Simulation summary

When L10 PtPd ((001)-plane biaxial strain: -0.5%) is calculated with rVV10 (remark: without LO-TO splitting), the highest optical phonon frequency at Γ is 195 cm⁻¹.
When matlockite-type BaFCl (P4/nmm) is calculated with DFT (PBE) (remark: without LO-TO splitting), the highest optical phonon frequency at Γ is 285 cm⁻¹.
We ran MACE-MPA-0 (machine-learned potential) on Hf3Si3N8 (C2) (remark: without LO-TO splitting) and found that its highest optical phonon frequency at Γ is 856 cm⁻¹.
We ran DFT (PBEsol) on TiNbRu<sub>2</sub> (P4/mmm) (remark: without LO-TO splitting) and found that its highest optical phonon frequency at Γ is 298 cm⁻¹.
We ran DFT (PBEsol) on cubic Cs<sub>3</sub>AlF<sub>6</sub> (Fm-3m) (+1% strain along [110], no Poisson relaxation) (remark: without LO-TO splitting) and found that its highest optical phonon frequency at Γ is 549 cm⁻¹.
We ran DFT (PBE) on ordered Al<sub>0.5</sub>Ga<sub>0.5</sub>P (P-4m2) (-1.5% uniaxial strain parallel to [110]) (remark: without LO-TO splitting) and found that its highest optical phonon frequency at Γ is 426 cm⁻¹.
We ran DFT (PBEsol) on NaBr (F-43m) (remark: without LO-TO splitting) and found that its highest optical phonon frequency at Γ is 160 cm⁻¹. Measurements on NaBr (Fm-3m) find a highest zone-centre phonon of 135 cm⁻¹ (film, far-infrared transmission).
When InSbCl<sub>3</sub>I<sub>3</sub> (P3) (in the BiSbCl<sub>3</sub>I<sub>3</sub> lattice) is calculated with PBE+D3(BJ) (remark: without LO-TO splitting), the highest optical phonon frequency at Γ is 233 cm⁻¹.
When PbNbO<sub>3</sub> (Pm-3m) is calculated with MACE-MPA-0 (machine-learned potential) (remark: without LO-TO splitting), the highest optical phonon frequency at Γ is 409 cm⁻¹.
We ran SevenNet-l3i5 (machine-learned potential) on CuPt-ordered GaP<sub>0.5</sub>As<sub>0.5</sub> (R3m) (remark: without LO-TO splitting) and found that its highest optical phonon frequency at Γ is 326 cm⁻¹.
When K<sub>2</sub>NaAlF<sub>6</sub> (Fm-3m) ((110)-plane biaxial strain: +2%) is calculated with DFT (PBEsol) (remark: without LO-TO splitting), the highest optical phonon frequency at Γ is 580 cm⁻¹. As measured, unstrained K2NaAlF6 (Fm-3m) has a highest zone-centre phonon of 590 cm⁻¹ (infrared band).
We ran DFT (PBEsol) on TaWIr2 (P4/mmm) (remark: without LO-TO splitting) and found that its highest optical phonon frequency at Γ is 190 cm⁻¹.
When La<sub>2</sub>O<sub>3</sub> (P6/mmm) ((0001)-plane biaxial strain: +1%) is calculated with DFT (PBEsol) (remark: without LO-TO splitting), the highest optical phonon frequency at Γ is 561 cm⁻¹. In experiments on unstrained La2O3 (P-3m1), the highest zone-centre phonon is 408 cm⁻¹ (single crystal, Raman spectroscopy).
We ran DFT (LDA) on ordered Cd<sub>0.5</sub>Hg<sub>0.5</sub>S (P3m1) (remark: without LO-TO splitting) and found that its highest optical phonon frequency at Γ is 303 cm⁻¹.
We ran MACE-MPA-0 (machine-learned potential) on ordered ZnS<sub>0.5</sub>Te<sub>0.5</sub> (P3m1) (remark: without LO-TO splitting) and found that its highest optical phonon frequency at Γ is 259 cm⁻¹.
We ran SevenNet-0 (machine-learned potential) on ordered Hg<sub>0.5</sub>Zn<sub>0.5</sub>S (R-3m) (remark: without LO-TO splitting) and found that its highest optical phonon frequency at Γ is 262 cm⁻¹.
We ran PET-OMAD-S (machine-learned potential) on Y<sub>2</sub>Sc<sub>2</sub>GaN<sub>5</sub> (R3m) (remark: without LO-TO splitting) and found that its highest optical phonon frequency at Γ is 629 cm⁻¹.
When Y<sub>5</sub>GaN<sub>6</sub> (P-6m2) is calculated with DFT (PBEsol) (remark: without LO-TO splitting), the highest optical phonon frequency at Γ is 725 cm⁻¹.
We ran SevenNet-l3i5 (machine-learned potential) on MnFeCoNi (Pmmm) (remark: doubtful: it relaxed to a cell whose proportions differ from the given one's by over 8%; without LO-TO splitting) and found that its highest optical phonon frequency at Γ is 271 cm⁻¹.
We ran PET-OMat-S (machine-learned potential) on LaSb (Fm-3m) (on the lattice of ErSb) (remark: without LO-TO splitting) and found that its highest optical phonon frequency at Γ is 162 cm⁻¹.
When B1 NaH ((001)-plane biaxial strain: +2%) is calculated with DFT (LDA) (remark: without LO-TO splitting), the highest optical phonon frequency at Γ is 610 cm⁻¹. In experiments on unstrained NaH (Fm-3m), the highest zone-centre phonon is 500.3 cm⁻¹ (powder, zone-centre TO phonon).
When anatase TiO<sub>2</sub> (I4<sub>1</sub>/amd) (+2.4% strain along [001], no Poisson relaxation) is calculated with rev-vdW-DF2 (remark: doubtful: the differences between the cells may be largely numerical noise or rounding; without LO-TO splitting), the highest optical phonon frequency at Γ is 602 cm⁻¹. As measured, unstrained TiO2 (anatase, I41/amd) has a highest zone-centre phonon of 639 cm⁻¹ (powder, Raman).
When Cs<sub>2</sub>CdS<sub>2</sub>O<sub>6</sub> (R-3m) is calculated with BLYP (remark: without LO-TO splitting), the highest optical phonon frequency at Γ is 836 cm⁻¹.
We ran PBE+D3 on zinc-blende GaSb (F-43m) (remark: without LO-TO splitting) and found that its highest optical phonon frequency at Γ is 217 cm⁻¹. In the lab, it shows a highest zone-centre phonon of 226 cm⁻¹ (by Raman scattering, on a bulk sample).
We ran DFT (PBE) on ordered AlP<sub>0.5</sub>As<sub>0.25</sub>Sb<sub>0.25</sub> (Pmm2) (remark: without LO-TO splitting) and found that its highest optical phonon frequency at Γ is 391 cm⁻¹.
When Rb<sub>2</sub>PtH<sub>6</sub> (Fm-3m) is calculated with DFT (PBEsol) (remark: without LO-TO splitting), the highest optical phonon frequency at Γ is 2105 cm⁻¹.
We ran DFT (PBEsol) on BaHfZn<sub>2</sub> (P4/mmm) (+1% uniaxial strain parallel to [110]) (remark: without LO-TO splitting) and found that its highest optical phonon frequency at Γ is 153 cm⁻¹.
We ran PET-OMAD-S (machine-learned potential) on AgLiClBr (P3m1) ((10-10)-plane biaxial strain: +3%) (remark: without LO-TO splitting) and found that its highest optical phonon frequency at Γ is 281 cm⁻¹.
When ordered Cd<sub>0.2</sub>Zn<sub>0.8</sub>S (I-4m2) is calculated with DFT (PBEsol) (remark: without LO-TO splitting), the highest optical phonon frequency at Γ is 329 cm⁻¹.
We ran PBE+D3(BJ) on CdI2-type MgBr2 (P-3m1) (+1% biaxial strain in the (0001) plane) (remark: without LO-TO splitting) and found that its highest optical phonon frequency at Γ is 296 cm⁻¹.
We ran PBE+D3(BJ) on InS (P-6m2) (remark: without LO-TO splitting) and found that its highest optical phonon frequency at Γ is 289 cm⁻¹. As measured, InS (Pnnm) has a highest zone-centre phonon of 317.6 cm⁻¹ (single crystal, 300 K, Raman scattering).
We ran PET-MAD-S 1.6+D3(BJ) (machine-learned potential) on sinoite (Si<sub>2</sub>N<sub>2</sub>O) (remark: without LO-TO splitting) and found that its highest optical phonon frequency at Γ is 1061 cm⁻¹.